{"compound": "TiGa2F8", "space_group": "#12", "system": "lead substitutional on gallium, 1 out of 6", "method": "PET-OMat-S (machine-learned potential)", "substitution energy [eV]": 0.95}
{"compound": "Y2Cu3GaGe4", "space_group": "#21", "system": "lithium substitutional on copper (4-fold site), 1 out of 9", "method": "r2SCAN", "substitution energy [eV]": -0.66}
{"compound": "rutile germanium oxide", "system": "tellurium substitutional on germanium, 1 out of 16", "expt.": "undoped GeO2 (rutile, P42/mnm): band gap = 4.68 eV (10 K, optical absorption)", "method": "HISS", "calculated largest eigenvalue gap in the neighborhood of the Fermi level [eV]": 2.606, "calculated energy gap between occupied and unoccupied states [eV]": 2.606}
{"compound": "(101)-oriented t-hafnium dioxide surface", "system": "t_film = 8.8 Å", "method": "HSE06", "mean NN distance [Å]": 2.068, "z_max − z_min of the slab's atomic positions [Å]": 7.479, "shortest interatomic contact [Å]": 2.035}
{"compound": "La2Pd3CuAl4", "space_group": "#115", "method": "BEEF-vdW", "D(E) averaged from about 0.4 eV below to about 0.4 eV above EF [states/eV per atom]": 0.731}
{"compound": "NaPoSe2", "space_group": "#141", "method": "EV93", "D(E) averaged from about 0.2 eV below to about 0.2 eV above EF [states/eV per atom]": 0.221}
{"compound": "CaCuO2", "space_group": "P4/mmm", "system": "Zn substituting for Cu, 1 in 8", "method": "HSE06", "D(E) averaged from about 0.4 eV below to about 0.4 eV above EF [states/eV per atom]": 0.130}
{"compound": "(11-20)-oriented ordered Sn0.2Ge0.8Se0.4Te0.6 surface", "space_group": "#160", "system": "t_film = 8.3 Å", "method": "LDA", "electron affinity [eV]": 4.34}
{"compound": "Ti4Ru5Ga", "space_group": "P4/mmm", "method": "HSE12s", "calculated E_gap [eV]": 0.00}
{"compound": "(11-20)-oriented Ba4Rh2AuZn surface", "space_group": "#187", "system": "t_film = 11.3 Å", "method": "r2SCAN+rVV10", "D(E) averaged from about 0.2 eV below to about 0.2 eV above EF [states/eV per atom]": 0.621}
{"compound": "GaB2As2Sb", "space_group": "#8", "system": "neutral arsenic vacancy, 30-atom host supercell, chemical potentials taken from the elemental phases", "method": "HSE06", "remark": "doubtful: it includes the strain energy of another functional's geometry", "formation energy E_f [eV]": 0.76}
{"compound": "(110)-oriented Zr2CrZn surface", "space_group": "#123", "system": "t_film = 6.9 Å", "method": "r2SCAN", "remark": "doubtful", "net spin moment [μ_B/atom]": 0.49}
{"compound": "ordered GaSe0.5S0.5", "space_group": "#164", "system": "sheet, 1L nanosheet", "method": "rev-vdW-DF2", "remark": "doubtful", "electron affinity [eV]": 3.98}
{"compound": "(010)-oriented ordered TiNiGe0.5Si0.5 surface", "space_group": "#26", "system": "t_film = 7.0 Å", "method": "r2SCAN+rVV10", "D(E) averaged from about 0.2 eV below to about 0.2 eV above EF [states/eV per atom]": 0.956}
{"compound": "Sc5CSe4", "space_group": "I4/m", "system": "S substituting for Se, 1 in 12", "method": "HSE06", "D(E) averaged from about 0.4 eV below to about 0.4 eV above EF [states/eV per atom]": 0.375}
{"compound": "(100)-oriented SrZnAsF surface", "space_group": "#129", "system": "t_film = 8.1 Å", "method": "LDA", "ionization potential [eV]": 3.82}
{"compound": "(010)-oriented CuVO3 surface", "space_group": "#8", "system": "t_film = 9.4 Å", "method": "LDA", "ionization potential [eV]": 5.28}
{"compound": "PtNi2Cu3", "space_group": "P3m1", "system": "(11-20) surface, 7.8 Å film", "method": "HISS", "calculated E_gap [eV]": 0.00}
{"compound": "TiTa2Mo6", "space_group": "#162", "method": "r2SCAN", "V/N [Å³ per atom]": 16.2}
{"compound": "Co3PdNi2", "space_group": "#123", "method": "PET-OMat-S (machine-learned potential)", "elastic modulus C44 [GPa]": 121.5, "ν_VRH": 0.288, "longitudinal wave velocity of the polycrystalline aggregate [km s⁻¹]": 5.579, "transverse sound velocity vt of the polycrystalline aggregate [km s⁻¹]": 3.046, "Debye temperature from elastic wave velocities [K]": 445.6}
{"compound": "Mn2CoAl3", "space_group": "P4/mmm", "system": "Sn substituting for Al (12-fold site), 1 in 12", "method": "LDA", "D(E) averaged from about 0.4 eV below to about 0.4 eV above EF [states/eV per atom]": 0.516, "spin polarization P close to the Fermi level [%]": -29.13, "total magnetization of the cell [μB]": 18.66, "maximum spin magnetic moment on a single atom [μB]": 2.508}
{"compound": "kyanite (Al2SiO5)", "space_group": "P-1", "expt.": "band gap = 9.4 eV (kyanite, 300 K, normal-incidence specular reflectance)", "method": "B1WC", "calculated largest eigenvalue gap in the neighborhood of the Fermi level [eV]": 7.379, "calculated energy gap between occupied and unoccupied states [eV]": 7.379}
{"compound": "Cs2SrGe2Se4", "space_group": "#12", "method": "PBEsol+D3(BJ)", "electron band mass [mₑ]": 0.30}
{"compound": "SrAu2ZnSn", "space_group": "#119", "system": "cobalt substitutional on zinc, 1 out of 5", "method": "r2SCAN", "D(E) averaged from about 0.4 eV below to about 0.4 eV above EF [states/eV per atom]": 0.448, "spin polarization P close to the Fermi level [%]": -9.15, "total magnetization of the cell [μB]": 1.93, "maximum spin magnetic moment on a single atom [μB]": 1.992}